Compound; Symmetry; Case; Theory; Remark; Result; measured
alpha-Hf; -; -; SevenNet-0 (machine-learned potential); without LO-TO splitting; highest phonon wavenumber at q = 0 (without LO–TO splitting) 88 cm^-1; -
GeSiO4; P21/c, #14; uniaxial strain ε = -1.5% along [001]; PBEsol; -; volume 8.6 Å³ per atom; -
Al3PAs2; Cmc21, #36; uniaxial strain ε = +3% along [010]; RPBE; -; m_h* (harmonic average over directions) 0.355 m_e; -
β-Sb2Te3; C2/m, #12; -; PBE+D3; doubtful: it includes the strain energy of another functional's geometry; formation enthalpy -0.07 eV/atom; Sb2Te3 (rhombohedral, R-3m): formation enthalpy -56.5 kJ/mol, or -0.117 eV/atom (298 K)
Cu2SSe; P-6m2; -; MACE-MPA-0 (machine-learned potential); -; formation enthalpy -0.14 eV/atom; -
Sn2PbBaO6; Amm2, #38; -1% biaxial strain parallel to (001); PBEsol; -; volume 13.7 Å³ per atom; -
Ga4In4SSe7; P3m1, #156; at a pressure of 4 GPa; PBE+D3(BJ); -; m_h* (harmonic average over directions) 0.184 m_e; -
cubic K2PtBr6; Fm-3m; +2.4% shear strain between [110] and [001]; PBE0@PBE; -; calculated band-gap energy 2.78 eV; -
NbTaAg2O6; R-3, #148; -; SevenNet-0 (machine-learned potential); -; B_0 165 GPa; -
SiSn; Fm-3m, #225; -; PET-OMat-S (machine-learned potential); -; volume 22.7 Å³ per atom; -
TiHfSr2O6; Fm-3m, #225; uniaxial strain ε = -3.6% along [001]; PBE; -; "ΔE vs. the undeformed cell 17.88 meV atom⁻¹; applied uniaxial stress (σ > 0 for tension) -12.51 GPa"; -
Sn5Ge3O8; Cm, #8; -; LDA; doubtful: it includes the strain energy of another functional's geometry; formation enthalpy -1.42 eV/atom; -
monoclinic HfO2; P21/c; +2% biaxial strain in the (001) plane; PBEsol; -; average electron effective mass 1.45 m_e; -
Ta6AsP5; P-62m, #189; -; WC; -; electronic density of states near the Fermi level (within about 0.4 eV) 0.339 states/eV per atom; -
Ga2Al2AsSb3; P-4m2; -; MACE-MPA-0 (machine-learned potential); -; B_0 54 GPa; -
AlGaIn2P4; P-4m2, #115; -0.5% biaxial strain parallel to (001); LDA; -; calculated band-gap energy 1.12 eV; unstrained Al0.25Ga0.25In0.5P (alloy, F-43m): band gap 2.25 eV (disordered alloy, at direct-indirect crossover composition)
rutile MnF2; P42/mnm; +3.6% biaxial strain in the (001) plane, other dimensions held; HSE03; not the ground state; maximum local spin moment 4.658 μ_B; unstrained MnF2 (rutile, P42/mnm): ordered moment 5 μB (for Mn)
Hf4CN3; C2/m, #12; C2/m-ordered, unlike-pair fraction 38%; r2SCAN; -; volume 11.7 Å³ per atom; -
GaAu2; P63/mmc, #194; -; MACE-MPA-0 (machine-learned potential); -; volume 17.7 Å³ per atom; GaAu2 (Cmc21): volume 16.81 Å³/atom (diffraction)
WCa2TeO8; I-4, #82; -; SevenNet-0 (machine-learned potential); -; B_0 69 GPa; -
ReHf3S4Se4; P3m1, #156; at a pressure of 4 GPa; PBE+D3(BJ); -; "electronic density of states near the Fermi level (within about 0.4 eV) 0.341 states/eV per atom; maximum local spin moment 0.000 μ_B"; -
cubic TiCaO3; Pm-3m, #221; -; revTPSS; -; "G_VRH 110.5 GPa; polycrystalline Young's modulus (Hill) 275.8 GPa; elastic constant C11 359.2 GPa; elastic constant C12 94.25 GPa; elastic constant C44 97.84 GPa"; TiCaO3 (Pnma): shear modulus 106 GPa (ultrasonic interferometry)
VTaO5; Cmmm, #65; -; r2SCAN; -; "a 7.278 Å; lattice constant b 9.161 Å; unit-cell parameter c 7.177 Å; mass density 4.329 g/cm3; ⟨d_NN⟩ 1.827 Å"; -
rocksalt ZnSe; -; -; r2SCAN; -; "electronic density of states near the Fermi level (within about 0.2 eV) 0.253 states/eV per atom; Fermi-surface average of v_F 4.450 10⁵ m/s"; -
rocksalt LiCl; -; +2% biaxial strain parallel to (001); PBEsol; doubtful; m_h* (harmonic average over directions) 1.111 m_e; -
Nb5TaN6; Pmm2, #25; uniaxial strain ε = -1% along [100]; MACE-MPA-0 (machine-learned potential); -; volume 10.9 Å³ per atom; -
ZnCdS2; P-4m2, #115; -; HSE06@PBE; -; calculated band-gap energy 2.34 eV; -
InScN2; R-3m, #166; uniaxial strain ε = -4.5% along [0001]; PBEsol; -; mean transverse strain ε_trans 1.039 %; -
BiZn; Pbca, #61; (001)-plane biaxial strain: +4.5%, cell clamped out of plane; r2SCAN; -; calculated band-gap energy 0.00 eV; -
Zn4Te2SSe; C2; C2 order; HSE06; -; calculated band-gap energy 1.98 eV; -
AuTaO4; P2/c; -; PBE; -; electronic density of states near the Fermi level (within about 0.4 eV) 0.357 states/eV per atom; -
PbS2; I4/mcm, #140; +0.5% biaxial strain parallel to (100); r2SCAN; -; "unit-cell parameter c 7.590 Å; mass density 6.283 g/cm3; ⟨d_NN⟩ 2.411 Å; smallest first-neighbour distance of sulfur 2.071 Å; largest S–ligand distance in the first coordination shell 2.071 Å; perpendicular strain ε_⊥ along the (100) normal -0.604 %"; -